1. HfGe₃O₈ [#71], with the lattice vectors of TiGe₃O₈: vdW-DF-cx hole mass (harmonic mean over directions) 1.501 m_e
2. HfTiSe₄, atomically thin sheet: r2SCAN electron affinity 5.4 eV
3. MnGaSe₂I [#10]: PBE (remark: not the ground state) magnetic moment 0.9 μB/atom
4. SrIn2P2 [P63/mmc], +3% uniaxial strain along [0001], other dimensions held: PBEsol mean distance to the nearest neighbour 2.725 Å, shortest distance from Sr to its first shell of neighbours 3.089 Å, longest distance from Sr to its first shell of neighbours 3.089 Å
5. V4GeS8 [F-43m]: PET-OMat-S (machine-learned potential) volume 18 Å³/atom
6. TaTiO₄ [#65]: LDA volume 11 Å³/atom
7. Pb3HfTiO7 [I4mm]: MACE-MPA-0 (machine-learned potential) (remark: without LO-TO splitting) highest zone-center phonon 660 cm-1
8. face-centered cubic Nb: PET-MAD-S 1.6 (machine-learned potential) energy relative to the bcc structure 339.9 meV/atom
9. CoNi₂O₄ spinel [#227]: r2SCAN lattice constant a 8.146 Å, density 5.907 g/cm³, mean distance to the nearest neighbour 1.920 Å
10. hexagonal Ag2O [P-3m1], +3% biaxial strain in the (0001) plane: PBEsol volume 14 Å³/atom [expt.: unstrained Ag2O (Pn-3m): volume 17.98 Å³/atom (diffraction)]
11. ScLuTa2O8 [Imm2]: LDA electron effective mass 0.96 m_e
12. GeSnO₃ [#38]: HSEsol calculated smallest direct gap 3.662 eV